According to r2SCAN+rVV10, Tl$_2$Se$_5$ in C2/m, monoclinic has an energy above the ground-state hull of 19 meV atom⁻¹, a cohesive energy of the solid of 2.80 eV per atom, a ρ of 6.91 g/cc and a formation energy with SOC of -0.151 eV per atom.

According to r2SCAN, Y$_3$GeO$_5$(OH)$_3$ in P2$_1$/m, monoclinic has a Ge-site V$_{zz}$ of 1.40 ×10²¹ V/m², an electric field gradient asymmetry η at the germanium nucleus of 0.92, a magnitude of the Ge quadrupole coupling constant of 6.63 MHz and a Ge NQR frequency ν$_{NQR}$ (highest line) of 1.03 MHz.

At the r2SCAN level, Ca$_4$AgAu$_3$ in I4/mmm, tetragonal shows a wavelength of the dip in reflectivity of 630 nm and a R$_{min}$ at the reflectivity dip of 49 %.

At the r2SCAN+rVV10 level, KAuBrCl2 in C2/m shows an average QTAIM charge of K of 0.88 e, an average QTAIM charge of Au of 0.51 e, an average QTAIM charge of Br of -0.47 e and an average QTAIM charge of Cl of -0.46 e.

According to r2SCAN, Mg$_8$NiSn$_2$ in Immm, orthorhombic has a shear modulus of elasticity of 23.2 GPa, a Young's modulus E of 60.0 GPa, a Poisson's ratio σ of 0.30, a ρ of 3.51 g/cc, a bulk modulus of 48.6 GPa and a universal anisotropy index A^U of 0.38.

At the r2SCAN+rVV10 level, ordered SnSe$_{0.25}$S$_{0.75}$ in Pmn2$_1$, orthorhombic shows a volume per atom of 26.8 Å³ per atom.

At the r2SCAN+U level, BaMnAlF7 in C2/c shows a total magnetic moment per atom of 0.00 μB/atom.

Experimentally, ZnP2 (P43212) has a refractive index of 3.28 (single crystal, at 632.8 nm, in the basal plane, 293 K) and a refractive index of 3.115 (single crystal, at 632.8 nm, along c, 293 K). At the r2SCAN shifted to the HSE06 gap level, α-ZnP2 in P43212 shows a RI at 589 nm (polarization ⊥ c) of 3.27 and a refractive index n in the crystallographic c direction at λ = 589 nm of 3.17.

According to r2SCAN+rVV10, Ag$_2$ZnSnTe$_3$S in Cm, monoclinic has a volume-normalized absorption cross section of a small nanosphere in water (400–700 nm) of 6.4 μm²/μm³ and a volume-normalized absorption cross section of a small nanosphere in water (700–1350 nm) of 2.9 μm²/μm³.

According to r2SCAN, Cu$_5$Au$_2$Si in I4/mmm, tetragonal has a Cu–Cu nearest-neighbor distance of 2.46 angstrom, a Cu–Si nearest-neighbor distance of 2.46 angstrom and a Cu–Au nearest-neighbor distance of 2.69 angstrom.

According to r2SCAN, BaMgGa2Al2 in P-3m1 has a Ba 5p PDOS per atom integrated over occupied states of 5.9, a centre of gravity of the occupied Ba 5p states with respect to the Fermi energy of -13.62 eV, a Ga 4s PDOS per atom integrated over occupied states of 1.2, a centre of gravity of the occupied Ga 4s states with respect to the Fermi energy of -6.29 eV, a Ga 4p PDOS per atom integrated over occupied states of 2.7 and a centre of gravity of the occupied Ga 4p states with respect to the Fermi energy of -2.73 eV.

At the r2SCAN+rVV10 level, C$_{13}$H$_9$F$_4$I$_2$NOS in P2$_1$, monoclinic shows a N 2p PDOS per atom integrated over occupied states of 4.2, a mean energy of the filled nitrogen 2p states measured from the valence band edge of -4.83 eV, a S 3p PDOS per atom integrated over occupied states of 2.6, a mean energy of the filled sulfur 3p states measured from the valence band edge of -4.97 eV, an I 5p PDOS per atom integrated over occupied states of 4.8 and a mean energy of the filled iodine 5p states measured from the valence band edge of -1.84 eV.